* Ba₄Si₂Se₇S [Pm]: PBEsol B0 30 GPa
* SrInP [P3m1]: RPA@r²SCAN formation energy per atom -0.77 eV/atom
* La₂Al₃C [Imm2]: r2SCAN formation energy per atom -0.25 eV/atom
* MgNi₅ [Cmmm]: HSE06 net magnetic moment μ 0.57 μ_B/atom
* S [P3₂21], uniaxial strain ∥ [0001]: +1.5%: r²SCAN+D3(BJ) average volume per atom 24.2 Å3/atom [measured: unstrained S (Fddd): volume = 26.15 Å³/atom (293 K, diffraction)]
* BaMoSe₄ [I4₁/a]: PBEsol average volume per atom 30.7 Å3/atom
* GeSi₅ [I4̄m2]: PBEsol (remark: doubtful: two programs disagree under PBEsol) lattice thermal conductivity in the c direction at 300 K 45.67 W/(m K)
* GaBP2 [Cm]: WC (remark: doubtful: it includes the strain energy of another functional's geometry) mixing energy relative to BP and GaP in the P63mc structure 208.5 meV atom⁻¹